Calculated properties

Within PET-OMAD-S (machine-learned potential), Pt2NbCd [P4/mmm] is found to have a lowest q = 0 optical phonon frequency ν_opt (minus sign if imaginary) of 83.71 cm^-1.

MoV2CrN4 [P-3m1] (+2% equibiaxial strain in (0001)) was studied in r2SCAN meta-GGA, where its volume per atom equals 9.1 A^3/atom.

Within HSE06 hybrid DFT, ScAgGe2 [P4/nmm] (remark: without LO-TO splitting) is found to have a highest optical phonon frequency at Γ of 234 cm^-1.

Within HSE06 hybrid DFT, Au8Mo [I4/mmm] is found to have a computed energy gap of 0.00 eV.

Within MACE-MPA-0 (machine-learned potential), Ta3HfSiC2 [Cmcm] is found to have a volume per atom of 13.9 A^3/atom.

Within DFT-LDA, HfMoSi2C4 [P3m1] (remark: doubtful: it includes the strain energy of another functional's geometry) is found to have an E_f of 0.19 eV atom⁻¹.

Within HSE06+D3, thiourea (CH4N2S) [Pnma] (remark: doubtful) is found to have a hole effective mass (harmonic mean over directions) of 1.312 m0.

Within HSE06 hybrid DFT, orthorhombic AgCNS (+1% uniaxial deformation along [001]) is found to have a computed lowest direct bandgap of 3.587 eV.

Within PET-OMat-S (machine-learned potential), Ni3V2 [Cmcm] is found to have a lowest q = 0 optical phonon frequency ν_opt (minus sign if imaginary) of 134.4 cm^-1.

Within r2SCAN+D3(BJ)+SOC, NpNa5O6 [C2/m] (+2.25% equibiaxial strain in (100)) is found to have a volume per atom of 12.9 A^3/atom. In experiments on unstrained NpNa5O6 (C2/m), the volume is 13.07 Å³/atom (298 K, diffraction).

Within optB88-vdW, Mn5VTa4 [P4/mmm] (+2% biaxial strain in (001), no Poisson relaxation) is found to have a DOS within ~0.2 eV of EF of 0.323 states/eV per atom.

Within MN12-SX, inverse perovskite Sr3GeO [Pnma] (remark: doubtful: the k-mesh, or the interpolation on it, may be too coarse) is found to have a threshold energy for strong absorption (10 per micrometer) of 1.112 eV, a reflectance R at λ = 589 nm of 36.23 %, an index of refraction at 589 nm of 3.701 and an extinction coefficient k at 589 nm of 1.055.

InCuBa2O3S [P4/nmm] was studied in HSE06 hybrid DFT, where its E_f equals -1.94 eV atom⁻¹.

SiS [Cmc21] (+2.25% uniaxial strain along [100]) was studied in PBEsol+D3(BJ), where its DOS within ~0.2 eV of EF equals 0.039 states/eV per atom.

CH7Al3O [P-1] was studied in DFT-LDA, where its hole effective mass (harmonic mean over directions) equals 1.090 m0.

Within HSE06 hybrid DFT, ordered Hg0.5Zn0.5Te [P3m1] is found to have a computed energy gap of 0.71 eV.

Within DFT (PBEsol), Ni2PtMn [P4/mmm] is found to have a magnetic moment per atom of 1.13 μB per atom.

titanium orthosilicate [Cmmm] was studied in DFT-LDA, where its lowest q = 0 optical phonon frequency ν_opt (minus sign if imaginary) equals 107.8 cm^-1.

ordered CdS0.25Se0.25Te0.5 [Amm2] was studied in PET-OMat-S (machine-learned potential), where its total-energy difference E − E(ordered Pmm2) equals 1.438 meV/atom.

PtSe2 [P21/c] was studied in r2SCAN+rVV10, where its computed lowest direct bandgap equals 1.337 eV.

Within r2SCAN meta-GGA, PbCd2SeTe2 [P3m1] is found to have a hole effective mass (harmonic mean over directions) of 0.360 m0.

Mg2STe [I-42d] was studied in PET-MAD-S 1.6+D3(BJ) (machine-learned potential), where its K0 equals 47 GPa.

Within r2SCAN meta-GGA, Zr3N [P6_322] (using the Ti3N cell parameters) is found to have a ⟨dNN⟩ of 2.100 Å and an average distance from the Zr site to its 2 nearest neighbors of 2.100 Å.

CdMnPbF6 [P312] (using the PbMnZnF6 cell parameters) was studied in DFT (PBEsol), where its electron effective mass m* equals 0.61 m0.